Calculated properties

Task: estimate the OFR2 result for Hf<sub>3</sub>Zr<sub>2</sub>Ti<sub>2</sub>N<sub>7</sub> (#12).
Answer: density of states within about 0.4 eV of the Fermi energy 0.397 states/eV per atom

When bulk BaCu2Se2 (Pnma) is measured, the band gap is 1.63 eV (diffuse reflectance).
Q: What does MS-B86bl give for the (11-20) face of BaCu<sub>2</sub>Se<sub>2</sub> (#164) (t<sub>film</sub> = 8.3 Å)?
A: The calculated min. direct gap is 1.112 eV.

Task: estimate the DFT (r2SCAN) result for InGa<sub>2</sub>BP<sub>4</sub> (#6).
Answer: formation energy -0.3 eV per atom

When In5P3As2 (alloy, F-43m) is measured, the band gap is 0.93 eV (film, 4 K, photoluminescence).
Task: estimate the mTASK result for Pb substituting for In (site 3 of 3) in In5P3As2 (C2) (1 in 20).
Answer: calculated widest gap in the density of states around E<sub>F</sub> 0.805 eV and calculated HOMO-LUMO energy gap ΔE<sub>HL</sub> 0.000 eV

Task: estimate the hybrid DFT (HSE06) result for Au at the Rh position in Nb<sub>6</sub>MnRh (#200) (1 out of 4).
Answer: density of states within about 0.4 eV of the Fermi energy 0.592 states/eV per atom

Q: What does vdW-DF-C09 give for the (110) face of SrCaSi (#216) (t<sub>film</sub> = 10.4 Å)?
A: The electron affinity is 1.9 eV.

Q: What does hybrid DFT (HSE06) give for MgLa2P2 (P4/mbm)?
A: The calculated electronic band gap is 0.0 eV.

Q: What does PET-OMat-S (machine-learned potential) give for the (010) face of Ga<sub>2</sub>BP<sub>3</sub> (#8) (t<sub>film</sub> = 5.4 Å)?
A: The E<sub>surf</sub> is 0.8 J/m^2.

Q: What does DFT (PBEsol) give for the (100) surface of NiAu5 (C2/m) (8.7 Å film)?
A: The E<sub>vac</sub> − E<sub>F</sub> is 5.1 eV.

Task: estimate the DFT (PBEsol) result for a neutral Hf vacancy (site 1 of 2) in Hf2TiMo3N6 (P1) (36-atom cell).
Answer: density of states within about 0.4 eV of the Fermi energy 0.331 states/eV per atom

Task: estimate the DFT (PBEsol) result for Sr<sub>2</sub>Zn<sub>3</sub>InGe<sub>4</sub> (#115).
Answer: density of states within about 0.4 eV of the Fermi energy 0.242 states/eV per atom

Q: What does PET-OMat-S (machine-learned potential) give for Mg at the Zr position in ZrS<sub>3</sub> (zirconium trisulfide) (#11) (1 out of 8) (remark: doubtful: it includes the strain energy of another functional's geometry)?
A: The energy of substitution is 3.9 eV.